Calculated properties

* Ti3La4O12 (P-1, #2): HSE06 computed energy band gap 4.4 eV; vs lab value: Ti3La4O12 (R-3): optical gap = 3.9 eV (at an unstated temperature, from a diffuse-reflectance Tauc plot, on a powder)
* Ti2NaO3 (P-3m1, #164): r2SCAN highest magnetic moment on any atom 0.61 Bohr magnetons, volume magnetization μ0M 0.00 T, magnitude of the spin polarisation P at the Fermi energy 0.00 %, energy gain of the FM state over the most stable alternative spin configuration -34 meV per magnetic atom
* Pt3Ni2V4 (Immm, #71), Va_Ni⁰: r2SCAN vacancy-induced change in total magnetic moment 0.14 Bohr magnetons
* MoTeO6 (R-3), interstitial K: r2SCAN, against HSE06's band edges position of the defect's donor level below E_CBM 0.02 eV, acceptor ionisation energy (EA − EV) 2.86 eV, distance of the deepest charge transition level from the closer band edge 0.02 eV